Computed values

We ran DFT (r2SCAN) on a neutral H interstitial in ScCu9In2 (space group C2/m) (36-atom cell) and found that its largest displacement of a host atom is 0.141 Å.

When the (001) surface of Fe2Ir (space group C2/m) (11.7 Å film) is calculated with hybrid DFT (HSE06) (remark: doubtful: it includes the strain energy of another functional's geometry), the surface formation energy is 2.46 J/m^2.

When the (001) surface of SrMoO4 (space group P21/c) (3.5 Å film) is calculated with DFT (PBEsol), the EA is 2.82 eV.

When a 2D form of CuC₂NH₂Br is calculated with HISS, the EA is 3.26 eV.

When Pb₆SSe₅ (space group C2/m) is calculated with MACE-MPA-0 (machine-learned potential), the bulk modulus is 44 GPa.

When NiAuSn₃ (space group P2₁/c) is calculated with SevenNet-0 (machine-learned potential), the enthalpy of formation is -0.18 eV per atom.

When Ti₂NbPt₃(001) (space group Imma) (11.8 Å film) is calculated with DFT (PBEsol), the work function Φ is 4.42 eV.

We ran DFT-LDA on Cs2HfBrCl4I (space group I4mm) (remark: doubtful: it includes the strain energy of another functional's geometry) and found that its enthalpy of formation is -2.07 eV per atom.

We ran DFT (PBEsol) on Ca₄In₈O₁₅N (space group P1) and found that its a is 5.562 Å, its b-axis lattice constant is 6.430 Å and its c-axis length is 10.84 Å.

When Cu at the Pt position in Nb₆PtAg (space group Pm3̄) (1 in 4) is calculated with BEEF-vdW, the ΔE_sub is 1.98 eV.

When U₄Re₇Si₆ (space group Im3̄m) is calculated with HSEsol, the density of states N(E) averaged over approximately EF ± 0.4 eV is 0.496 states/eV per atom.

When Ag₄GaSnSb₂ (space group Pmm2) is calculated with DFT (PBEsol), the density of states N(E) averaged over approximately EF ± 0.4 eV is 0.334 states/eV per atom.

When RbKCaH₄ (space group I4mm) is calculated with PET-OMAD-S (machine-learned potential), the volume is 19.8 Å³ per atom.

When Na₆AsBi(112̄0) (space group P6̄m2) (7.9 Å film) is calculated with hybrid DFT (HSE06), the surface formation energy is 0.40 J/m^2.

We ran DFT (r2SCAN) on Lu substituting for Ta in TaTe4 (space group C2/c) (1 in 6) and found that its a is 9.372 Å, its b-axis lattice constant is 9.390 Å, its c-axis length is 7.038 Å, its mean dopant–neighbour distance over the 8 closest atoms is 3.028 Å and its relative change in volume per atom is 2.012 %.

We ran DFT (PBEsol) on a neutral Ba vacancy (13-fold site) in Ba₇Al₁₀ (space group R3̄m) (34-atom cell) and found that its density of states N(E) averaged over approximately EF ± 0.4 eV is 0.535 states/eV per atom.

When Cd substituting for Ag (next to 12 Ag) in PtAg4 (space group R-3m) (1 in 28) is calculated with DFT-LDA (remark: doubtful: it includes the strain energy of another functional's geometry), the ΔE_sub is -0.27 eV.

We ran DFT (PBEsol) on a neutral Ni interstitial in La2Ni4AgP3 (space group P-4m2) (30-atom cell, from the pure elements) and found that its E_f is 1.12 eV.

We ran BLYP on Al₂Zr₂TeSe (space group P4mm) and found that its density of states N(E) averaged over approximately EF ± 0.4 eV is 0.734 states/eV per atom.

When Cu2Sb-type MnAlGe (space group P4/nmm) is calculated with DFT (PBEsol), the density of states N(E) averaged over approximately EF ± 0.4 eV is 0.560 states/eV per atom, the near-EF spin polarization is -41.14 % and the maximum spin magnetic moment on a single atom is 1.757 μB. When it is measured, the ordered moment is 1.4 μB (powder, for Mn, neutron diffraction).

When GaAl₃As₂Sb₂ (space group P3m1) is calculated with hybrid DFT (HSE06), the calculated largest spacing between adjacent energy levels near the Fermi level is 0.443 eV and the calculated highest occupied to lowest unoccupied eigenvalue gap is 0.443 eV.

When H₂HgNCl (space group Pmma) is calculated with rev-vdW-DF2, the bulk modulus is 35 GPa.

We ran hybrid DFT (HSE06) on RhCo(110) (space group P4/mmm) (9.2 Å film) (remark: doubtful: the run may have ended in a false, metastable or unconverged electronic or spin state) and found that its density of states N(E) averaged over approximately EF ± 0.2 eV is 0.467 states/eV per atom, its near-EF spin polarization is -36.98 % and its maximum spin magnetic moment on a single atom is 2.483 μB.

We ran hybrid DFT (HSE06) on a neutral H interstitial in SnGe₅ (space group P2₁) (24-atom cell) and found that its calculated largest spacing between adjacent energy levels near the Fermi level is 0.474 eV and its calculated highest occupied to lowest unoccupied eigenvalue gap is 0.000 eV.

When N at the O position (site 2 of 3) in double perovskite LiLa₂MoO₆ (1 in 24) is calculated with DFT (r2SCAN), the M_tot per cell is 3 μB and the maximum spin magnetic moment on a single atom is 0.551 μB.

We ran optB86b-vdW on HC₂N₃(110) (space group Cmc2₁) (7.7 Å film) (remark: doubtful: it includes the strain energy of another functional's geometry) and found that its surface formation energy is 0.62 J/m^2.

When the neutral O self-interstitial in BaPbOsO₆ (space group P312) (27-atom cell, from the pure elements) is calculated with hybrid DFT (HSE06) (remark: doubtful: it includes the strain energy of another functional's geometry), the E_f is 0.61 eV.

We ran DFT (r2SCAN) on a neutral Ag vacancy (next to 9 Ag and 3 Au) in AuAg₃ (space group C2/m) (36-atom cell) and found that its density of states N(E) averaged over approximately EF ± 0.4 eV is 0.261 states/eV per atom.

When Ir₂Co₄Pt (space group C2) is calculated with DFT (r2SCAN), the magnetization M is 1.46 μB per atom.

When Rh substituting for Se in β-InSe (space group P63/mmc) (1 in 16) is calculated with DFT (r2SCAN) (remark: doubtful: the moment doesn't fit the electron count, so bands are partly filled on this k-mesh), the M_tot per cell is 0.556 μB and the maximum spin magnetic moment on a single atom is 0.071 μB.

When the (010) surface of TiAl (space group Pmma) (13.5 Å film) is calculated with r²SCAN+D3(BJ)-ATM, the density of states N(E) averaged over approximately EF ± 0.2 eV is 0.972 states/eV per atom.

When Eu2NiCuAl4 (space group Pm) is calculated with DFT (PBEsol), the density of states N(E) averaged over approximately EF ± 0.4 eV is 2.030 states/eV per atom, the near-EF spin polarization is 75.86 % and the maximum spin magnetic moment on a single atom is 6.724 μB.